Computed values

Sc2CuSb4 (space group P-4m2) | r2SCAN | bare Drude plasma energy 5.15 eV | unscreened plasma energy (minimum over polarisation directions) 2.60 eV | energy of the lowest-lying plasmon 15.38 eV | solar-weighted absorptance of an optically thick sample 40 % | T_vis of a 10 nm film 22 % | width of the hyperbolic frequency range 0.11 eV
TiNbN₂ (space group P4/mmm) | r2SCAN | bare Drude plasma energy 9.16 eV | energy of the lowest-lying plasmon 3.32 eV | width of the transparency window above the plasmon 0.00 eV | −Re(ε)/Im(ε) at a wavelength of 633 nm 4.9 | solar-weighted absorptance of an optically thick sample 14 % | T_vis of a 10 nm film 51 %; vs measured: Ti0.5Nb0.5N (alloy, Fm-3m): plasma energy 8.57 eV (film, ellipsometry)
Hf₂RhGa₃ (space group Cm) | r2SCAN | bare Drude plasma energy 3.55 eV | unscreened plasma energy (minimum over polarisation directions) 3.16 eV | energy of the lowest-lying plasmon 15.24 eV | solar-weighted absorptance of an optically thick sample 45 % | T_vis of a 10 nm film 26 % | width of the hyperbolic frequency range 0.00 eV
La₂RhSn₄ (space group Amm2) | r2SCAN | bare Drude plasma energy 3.39 eV | unscreened plasma energy (minimum over polarisation directions) 2.19 eV | energy of the lowest-lying plasmon 12.80 eV | solar-weighted absorptance of an optically thick sample 48 % | T_vis of a 10 nm film 29 % | width of the hyperbolic frequency range 0.00 eV